DFT results

| Compound | Symmetry | System | Functional | Remark | Atomic volume [Å3/atom] | observed |
|---|---|---|---|---|---|---|
| Sr2MnO3Cl | P4/nmm | spins alternating (100) planes | DFT (PBEsol) | - | 15.3 | Sr2MnO3Cl (P4/nmm): volume = 15.60 Å³/atom (diffraction) |
| Li₂NiO₈W₂ | P1̄, triclinic | +1% (010) biaxial strain | DFT (PBE) | - | 10.7 | unstrained Li2NiO8W2 (P-1): volume = 10.34 Å³/atom (diffraction) |
| Ge2Ga2Te5 | R3m | +0.75% biaxial strain in the (0001) plane | DFT-LDA | - | 26.0 | - |
| CHfMo₄N₄ | Imm2, orthorhombic | - | PET-MAD-S 1.6 (machine-learned potential) | - | 10.8 | - |
| lead zirconate titanate 50/50 | Pmm2, orthorhombic | - | RPBE | doubtful: it relaxed to a cell whose proportions differ from the given one's by over 8% | 15.3 | - |
| γ-FeHO₂ | Cmcm, orthorhombic | under 2.5 GPa | r2SCAN meta-GGA | not the ground state; doubtful: the cell's symmetry or starting geometry may have kept it from a lower structure | 8.6 | FeHO2 (Cmcm) at ambient pressure: volume = 9.26 Å³/atom (diffraction) |
| AgAuI₂ | R3m, rhombohedral | - | MACE-MPA-0 (machine-learned potential) | - | 35.6 | - |
| molybdenum mononitride | I4/mmm, tetragonal | - | r2SCAN+D3(BJ) | - | 11.5 | MoN (P63mc): volume = 10.01 Å³/atom (diffraction) |
| trigonal tellurium | - | - | PBE+D3 | - | 33.4 | volume = 33.99 Å³/atom (diffraction) |
| ordered Zr₀.₅Ti₀.₅O₂ | P4̄m2, tetragonal | under 10 GPa | DFT-LDA | - | 9.6 | - |
| CGeSiSn | P3m1, trigonal | - | DFT (PBE) | - | 18.5 | - |
| zirconium orthosilicate | Cmmm, orthorhombic | - | r2SCAN meta-GGA | - | 10.3 | ZrSiO4 (I41/amd): volume = 10.90 Å³/atom (diffraction) |
| AlGaAs2 | Cm | - | MACE-MPA-0 (machine-learned potential) | - | 23.5 | - |
| PbZrBr6 | P312 | - | DFT-LDA | - | 31.9 | - |
| C₄Nb₄Ta₃V | P3m1, trigonal | - | MACE-MPA-0 (machine-learned potential) | - | 13.6 | - |
| beta-quartz silicon dioxide | - | - | PET-OMAD-S (machine-learned potential) | - | 13.9 | volume = 13.23 Å³/atom (diffraction) |